Benchmark for CuC5NH3I4 (P-1)

Volume. Calculations give 19.51 Å³/atom with r²SCAN+rVV10. Experiment gives 20.22 Å³/atom (223 K, diffraction).